Calculated properties

hybrid DFT (HSE06) gives NaZnF3 [R3c] a theoretical smallest direct gap of 6.207 eV.
hybrid DFT (HSE06) gives La4Ge2SSe [Cmmm] an energy of formation of -1.68 eV per atom.
mBEEF predicts that MgSc2Co [P4/mmm] has a volume of 20.0 Å³ per atom.
AM05 gives TiNiCo2 [P4/mmm] (at 5 GPa) a density of states within about 0.2 eV of the Fermi level of 0.997 states/eV per atom, a mean Fermi velocity of 2.317 10⁵ m/s, a spin polarisation near the Fermi level of -40.96 % and a largest spin moment on one atom of 0.835 μB.
MS0 gives MgHfCu4 [F-43m] an energy of formation of -0.19 eV per atom.
PET-OMat-S (machine-learned potential) gives RbCoS2 [R-3m] a bulk modulus of 62 GPa.
hybrid DFT (HSE06) predicts that Pd6Co [C2/m] has a volume of 14.8 Å³ per atom.
DFT (r2SCAN) gives Al6Pb5 [R-3c] an energy of formation of 0.29 eV per atom.
DFT (r2SCAN) predicts that HfRhP [Pnma] (+1.5% biaxial strain in the (001) plane) has a volume of 15.2 Å³ per atom.
DFT (r2SCAN) predicts that hexagonal diamond Sn has a volume of 35.3 Å³ per atom. In the lab, Sn (I41/amd) shows a volume of 27.05 Å³/atom (diffraction).
N12 gives In4Al2NAs5 [P3m1] a volume of 23.8 Å³ per atom.
GLLB-SC predicts that Ba2AlGaSn2H2 [P3m1] (+1.5% uniaxial strain along [0001]) has a hole mass (harmonic mean over directions) of 0.103 m_e.
PET-MAD-S 1.6 (machine-learned potential) gives Pt6In8Si [R-3] an elastic constant C44 of 47.20 GPa, a Poisson's ratio (Hill average) of 0.340, a longitudinal speed of sound in a polycrystal of 3.732 km/s, a transverse speed of sound in a polycrystal of 1.836 km/s and an elastic Debye temperature of 227.9 K.
SG4 gives Cs2CeI6 [P-3m1] a volume of 45.6 Å³ per atom.
TPSSh predicts that C8H20AuF6N4P [C2/m] (remark: doubtful: the k-points may have missed a band edge, or a crossing of bands) has a theoretical smallest direct gap of 4.560 eV.
vdW-DF-C09 predicts that La2GeBr2 [P-3m1] (on the lattice of La2SiBr2) has an elastic constant C33 of 33.73 GPa, an elastic constant C44 of 16.75 GPa and a Poisson's ratio (Hill average) of 0.278.
DFT (r2SCAN) predicts that Y6In3O2 [I4/mmm] (+2.4% biaxial strain in the (001) plane) has a density of states within about 0.4 eV of the Fermi level of 0.428 states/eV per atom, an energy relative to the unstrained cell of 10.12 meV/atom and a mean in-plane stress, positive in tension of 2.800 GPa.
DFT-PBEsol predicts that Mn5Ga [Cmmm] (+1% biaxial strain in the (001) plane) has a volume of 11.2 Å³ per atom.
hybrid DFT (HSE06) predicts that B7N2P2As3 [Cm] has a density of 4.370 g/cm³, a mean distance to the nearest neighbour of 1.810 Å, a lattice constant a of 10.23 Å, a lattice constant b of 3.122 Å, a lattice constant c of 9.333 Å and a β of the conventional cell of 95.42 °.
DFT-PBEsol gives Co3GaAl2 [P4/mmm] a reflectance at 589 nm of 48.06 %, a refractive index at 589 nm of 2.652, an extinction coefficient at 589 nm of 2.662, a refractive index at 193 nm of 2.641 and an extinction coefficient at 193 nm of 2.497.
rMS-RPBEl gives Ni2PdAuSn2 [P4/nmm] a density of states within about 0.4 eV of the Fermi level of 0.582 states/eV per atom.
PET-OMAD-S (machine-learned potential) gives Sc2AsSb [R-3m] a volume of 22.0 Å³ per atom.
MACE-MPA-0 (machine-learned potential) gives BaTi2O5 [C2/m] a volume of 13.2 Å³ per atom. In the lab, it shows a volume of 12.68 Å³/atom (diffraction).
rMS-RPBEl gives Ti2Cu2WRu3 [P4mm] (on the lattice of Ta2Ti2WRu3) a density of states within about 0.2 eV of the Fermi level of 0.669 states/eV per atom.